Compound	Space group	System	Method	Remark	Result	experiment
Co<sub>4</sub>CuSc<sub>5</sub>	P4/mmm, no. 123	-	DFT-HSE06	-	density of states within about 0.2 eV of the Fermi energy 0.266 states/eV per atom	-
AsCoCuLuP	C222<sub>1</sub>, no. 20	-	DFT-PBEsol	-	atomic volume 14 Å^3/atom	-
EuIrSn<sub>2</sub> (010) surface	Cmcm, no. 63	thickness t = 5.5 Å	DFT-r2SCAN	-	magnetic moment per atom 1.7 μB per atom	-
Cd<sub>2</sub>Mg<sub>2</sub>S<sub>3</sub>Te (11-20) surface	P3m1, no. 156	thickness t = 4.2 Å	r²SCAN+D3(BJ)	-	EA 3.2 eV	-
CGe<sub>2</sub>Si<sub>3</sub> (11-20) surface	P3m1, no. 156	thickness t = 7.3 Å	DFT (LDA)	-	electron work function 4.9 eV	-
HfO<sub>8</sub>P<sub>2</sub>Sr	C2/m, no. 12	As<sub>P</sub> center, 1 out of 6	DFT-HSE06	-	a-axis length 8.438 Å; cell parameter along the b axis 5.358 Å; lattice parameter c 7.576 Å; doped-site bond distance d<sub>avg</sub>, averaged over the 4 nearest neighbours 1.678 Å; change in cell volume per atom 1.366 %	-
VTeSe4	P-1	sheet, 2 layers	DFT (LDA)	-	electron work function 5.1 eV	-
BiIn<sub>2</sub>Ni<sub>4</sub>Sn<sub>5</sub>	P-42m, no. 111	-	DFT-PBEsol	-	density of states within about 0.4 eV of the Fermi energy 0.425 states/eV per atom; Hill shear modulus 34.87 GPa; polycrystalline Young's modulus (Hill) 92.81 GPa; ω<sub>max</sub>(Γ) of the simulation cell 183.4 1/cm; excess enthalpy over a mechanical mixture of P42/mcm Ni<sub>2</sub>InSn<sub>3</sub> and P42/mcm Ni<sub>2</sub>InBi<sub>3</sub> 19.58 meV/atom; polycrystalline Poisson's ratio ν (Hill average) 0.331	-
AgHg<sub>2</sub>I<sub>5</sub>	P1, no. 1	neutral v<sub>I</sub> center (site 4 of 5), 32 atoms per supercell, pure elements as reference	DFT-HSE06	doubtful: it includes the strain energy of another functional's geometry	formation enthalpy 1.6 eV	-
CoMo<sub>3</sub>Ni<sub>2</sub>Si<sub>3</sub> (100) surface	Imm2, no. 44	thickness t = 5.5 Å	DFT-PBEsol	-	density of states within about 0.2 eV of the Fermi energy 1.018 states/eV per atom	-
AlMgNiRu (110) surface	F-43m, no. 216	thickness t = 8.4 Å	DFT-HSE06	-	electron work function 4.3 eV	-
GaTe	R-3m, no. 166	-	rVV10	doubtful: it relaxed to a cell whose proportions differ from the given one's by over 8%	atomic volume 32 Å^3/atom	GaTe (C2/m): volume = 29.94 Å³/atom (diffraction)
N<sub>2</sub>S<sub>2</sub>Sr<sub>5</sub> (010) surface	C2/m, no. 12	thickness t = 9.7 Å	r²SCAN+D3(BJ)+SOC	-	computed minimum vertical band gap 1.059 eV	-
Al<sub>10</sub>CoCuW<sub>4</sub>	Pmmm, no. 47	-	PET-OMat-S (machine-learned potential)	-	bulk elastic modulus 149 GPa	-
Ca<sub>3</sub>La<sub>2</sub>MgPt<sub>4</sub>	C222, no. 21	-	SCAN+rVV10	-	atomic volume 24 Å^3/atom	-
Y6Cu4AgAu	I4/mmm	-	DFT-PBEsol	-	bulk elastic modulus 81 GPa	-